Calculated properties

Calculations on VMnIrNi (Pmmm) with PBEsol (remark: doubtful) yield a total magnetic moment per atom of 0.33 μB per atom.
With HSE06, we obtain for Nb₂Mn₄GeSi (P4/mmm) a total magnetic moment per atom of 0.21 μB per atom.
Calculations on Co₄NiVS₈ (R3m) (+3% biaxial (0001) strain at constant perpendicular cell length) with r²SCAN+rVV10 yield a total magnetic moment per atom of 0.21 μB per atom.
With r²SCAN, we obtain for CoPtNi₃Al₅ (P4mm) (P4mm ordered phase, 9% dissimilar pairs) a total magnetic moment per atom of 0.07 μB per atom.
With PBEsol+SOC, we obtain for Fe₇Co₃PdNi₃ (P4mm) a total magnetic moment per atom of 1.82 μB per atom.
Calculations on Ni₁₂AlAgCu₂ (P-1) (+3% biaxial (010) strain at constant perpendicular cell length) with PBEsol yield a total magnetic moment per atom of 0.32 μB per atom.
With PBEsol, we obtain for Cu2MnI4 (Fmm2) (on the lattice of Cu2CoI4) a total magnetic moment per atom of 0.00 μB per atom.
Calculations on ErSeI (Pmmn) with HSE06+D3(BJ) (remark: not the ground state) yield a total magnetic moment per atom of 1.00 μB per atom.
Calculations on CrIr₃ (Pm-3m) (strained +0.75% in shear between [110] and [001]) with HSE06 yield a total magnetic moment per atom of 0.38 μB per atom.
Calculations on La₃MnSb₅ (P6₃/mcm) with r²SCAN yield a total magnetic moment per atom of 0.43 μB per atom.
Calculations on RbTiBr₃ (P6₃/mmc) with r²SCAN+SOC yield a total magnetic moment per atom of 0.28 μB per atom.
Calculations on Cu2NiO2 (C2/c) (spins up-down-up-down) with LDA+U yield a total magnetic moment per atom of 0.00 μB per atom.
With PBEsol, we obtain for MnB₄ (Immm) (moments aligned ↑↑↓) a total magnetic moment per atom of 0.03 μB per atom.
With r²SCAN, we obtain for Y₃VCo₈ (R3m) a total magnetic moment per atom of 1.02 μB per atom.
Calculations on UPSe (P4/nmm) (uniaxial [001] strain of +0.8%) with HSE06 yield a total magnetic moment per atom of 0.73 μB per atom. In experiments on unstrained UPSe (I4/mmm), the saturation moment per atom is 0.3433 μB (5 K, spontaneous moment from easy-axis magnetisation).
Calculations on Cr₂TaNbC₄ (P2/m) with HISS yield a total magnetic moment per atom of 0.67 μB per atom.
Calculations on RePtS₃Se (P3m1) with r²SCAN+rVV10 yield a total magnetic moment per atom of 0.15 μB per atom.
With rev-vdW-DF2+U, we obtain for anti-ThCr2Si2-type Gd₂BiO₂ (+2% equibiaxial strain in (001)) a total magnetic moment per atom of 2.80 μB per atom.
Calculations on MnMo₇ (P4/mmm) with r²SCAN yield a total magnetic moment per atom of 0.27 μB per atom.
Calculations on BaFeNiP₂ (F222) with HSE06 (remark: doubtful: the cell isn't fully relaxed) yield a total magnetic moment per atom of 0.20 μB per atom.
With PBEsol, we obtain for CoAuAgIn (I-4m2) (at 1.5 gigapascals) a total magnetic moment per atom of 0.00 μB per atom.
Calculations on CoNi₂Ag₃Al₆ (Pm) with r²SCAN+rVV10 yield a total magnetic moment per atom of 0.06 μB per atom.
With PBEsol, we obtain for RbIrBiO₆ (P312) a total magnetic moment per atom of 0.11 μB per atom.
With PBEsol, we obtain for FeCo2Al4 (I4/mmm) a total magnetic moment per atom of 0.02 μB per atom.
Calculations on EuI₃O₉ (P2₁/c) with HSE06 yield a total magnetic moment per atom of 0.46 μB per atom.
With HISS, we obtain for FePd₈Cu₂ (C2/m) (+2% equibiaxial strain in (001)) a total magnetic moment per atom of 0.51 μB per atom.
Calculations on MnN₂Se₂ (P-3m1) (+1.5% equibiaxial strain in (0001)) with HSE06 yield a total magnetic moment per atom of 0.60 μB per atom.
With PBEsol, we obtain for TiCoNi₂ (P4/mmm) (with the lattice vectors of TiNi₂Pd) a total magnetic moment per atom of 0.19 μB per atom.
Calculations on Mn₅FeCo₄ (P4/mmm) with SOGGA yield a total magnetic moment per atom of 1.89 μB per atom.
With PBEsol+SOC, we obtain for ScCuF₆ (R-3m) a total magnetic moment per atom of 0.25 μB per atom.
With PBE0, we obtain for M-GdNbO₄ (uniaxial [010] strain of -2%) a total magnetic moment per atom of 1.17 μB per atom.
Calculations on Rh₅Co₇ (P3m1) with TM yield a total magnetic moment per atom of 1.25 μB per atom.